DFT results

r2SCAN+rVV10 predicts that Cl2 Mn3 O2 (space group R3̄m, #166) has an E_form of -1.72 eV per atom. PBE predicts that LaZn2 (space group Imma) has a D_calc of 6.63 g/cm3, an energy relative to the most stable decomposition products of -38 meV/atom, an E_coh of 2.52 eV per atom and a DOS at E_F of 0.94 per eV per atom. r²SCAN predicts that lithium magnesium aluminum hydride (LiMgAlH₆) (space group P4₂nm, #102) has a volume of 8.9 Å³/atom. r2SCAN+rVV10 predicts that rubidium chromium sulfide (Rb₂Cr₃S₄) (space group Cm, #8) (remark: the magnetic order is undecided) has a magnetization M of 0.00 μB/atom. PBE gives C1 Lu1 Mo1 S1 (space group P6₃mc, #186) a D_calc of 9.00 g/cm3, an E_coh of 6.06 eV per atom and a DOS at E_F of 0.53 per eV per atom. PBE gives SmRu intermetallic (space group Pnma, #62) a D_calc of 8.57 g/cm3, an energy relative to the most stable decomposition products of 69 meV/atom and a DOS at E_F of 0.79 per eV per atom. r²SCAN gives titanium vanadium oxide (TiV₂O₃) (space group P4/mmm, #123) a maximum local magnetic moment of 0.93 μB, a spontaneous magnetization of 0.00 T, an absolute DOS spin polarization at E_F of 0.0 % and a lowest energy among non-FM spin configurations, referenced to FM of -38 meV per magnetic atom. r2SCAN+U predicts that Pb2Fe4Cr2O11 (space group R3) has a volume of 14.2 Å³/atom. PBE predicts that lutetium copper selenide (LuCuSe₂) (space group P3m1, #156) has a magnetization M of 0.00 μB/atom. PBE gives C15 LaMg₂ a volume of 28.3 Å³/atom. In experiments on it, the volume is 28.49 Å³/atom (295 K, diffraction). r²SCAN predicts that V3AlN (space group Pm-3m) has an E_form of -0.70 eV per atom. PBE gives 2H-BaMnO3 (space group P63/mmc) a magnetization M of 0.00 μB/atom. r²SCAN predicts that LiFePdF6 (space group P-31c) has a D_calc of 4.64 g/cm3, an energy relative to the most stable decomposition products of 16 meV/atom and an E_coh of 4.07 eV per atom. PBE predicts that Cl1 Cr1 O1 (space group Pmmn, #59) has a maximum local magnetic moment of 2.37 μB, a spontaneous magnetization of 0.00 T and a lowest energy among non-FM spin configurations, referenced to FM of -5 meV per magnetic atom. r²SCAN gives sodium copper fluoride (Na₄CuF₆) (space group P1̄, #2) (remark: the magnetic order is undecided) a maximum local magnetic moment of 0.76 μB, a spontaneous magnetization of 0.08 T and a lowest energy among non-FM spin configurations, referenced to FM of 0.0 meV per magnetic atom. r²SCAN predicts that potassium sodium oxide (K₅Na₇O₆) (space group P1, #1) has a D_calc of 2.41 g/cm3, an energy relative to the most stable decomposition products of 49 meV/atom and an E_coh of 2.83 eV per atom. r2SCAN+D4 gives As4 H6 N2 S4 (space group C2, #5) an energy relative to the most stable decomposition products of 28 meV/atom. PBE gives OsPtBe₂ intermetallic (space group Fm3̄m, #225) a magnetization M of 0.00 μB/atom. r2SCANh gives Cu2 In2 S6 Si1 (space group Cc, #9) a volume of 20.8 Å³/atom. r²SCAN predicts that potassium ytterbium oxide (KYbO₂) (space group I4̄2d, #122) has a theoretical direct band gap of 0.75 eV. r2SCAN+rVV10 gives lutetium bismuth hafnium sulfide (Lu₂Bi₂Hf₃S₁₂) (space group C2/m, #12) an E_form of -1.53 eV per atom. r2SCAN+rVV10 gives ordered Ba₀.₅Sr₀.₅I₂ (space group Pmn2₁, #31) a volume of 40.4 Å³/atom. r²SCAN predicts that YZnGe (space group P63/mmc) has a magnetization M of 0.00 μB/atom. r²SCAN gives manganese iridium hydride (Mn₃IrH) (space group P6₃/mmc, #194) a maximum local magnetic moment of 3.23 μB, a spontaneous magnetization of 0.00 T, an absolute DOS spin polarization at E_F of 0.0 % and a lowest energy among non-FM spin configurations, referenced to FM of -320 meV per magnetic atom. PBEsol predicts that HfO2 (space group P-62m) (compare: structure) has a GGA-PBEsol atomic volume of 9.68 Å³/atom and an energy of formation ΔE_f (GGA-PBEsol) of -3.445 eV per atom. When HfO2 (P21/c) is measured, the volume is 11.53 Å³/atom (diffraction). When HfO2 (phase not stated) is measured, the formation enthalpy is -271.5 kcal/mol (298 K). HSE06 predicts that 1T-Li₂MnO₂ has a maximum local magnetic moment of 4.27 μB, a spontaneous magnetization of 0.00 T and a lowest energy among non-FM spin configurations, referenced to FM of -28 meV per magnetic atom. r²SCAN predicts that potassium manganese rhodium sulfide (KMnRhS₃) (space group R3̄m, #166) has an energy gain ΔE of the lowest spin order identified, collinear or noncollinear, vs. the candidate's own order of 19.4 meV per magnetic atom, a stabilisation energy of non-collinear magnetic order at fixed crystal structure of 20.3 meV per magnetic atom, a spin-spin angle θ_ij of the nearest noncollinear pair of 120 deg, an energy gain of noncollinear order over the lowest collinear state of 18.4 meV per magnetic atom, a noncoplanar energy gain ΔE vs. the lowest collinear or coplanar spin arrangement of 0.0 meV per magnetic atom and an E_FM − E_min (minimum over collinear and non-collinear orders) of 180 meV per magnetic atom. r2SCAN+U gives LiNd3YbNiO8 (space group C2) a volume of 13.2 Å³/atom. r2SCAN+rVV10 predicts that C1 N4 Zr2 (space group P3̄m1, #164) has a magnetization M of 0.00 μB/atom. PBE+U gives KVCl3 (space group P63/mmc) a maximum local magnetic moment of 2.45 μB, a spontaneous magnetization of 0.00 T and a lowest energy among non-FM spin configurations, referenced to FM of -91 meV per magnetic atom. r2SCAN+rVV10 gives lithium bismuth gold selenide (LiBi₂AuSe₄) (space group C2/c, #15) an E_form of -0.52 eV per atom. rev-vdW-DF2 gives PtTa2S6 (space group C2/m) an E_form of -0.93 eV per atom.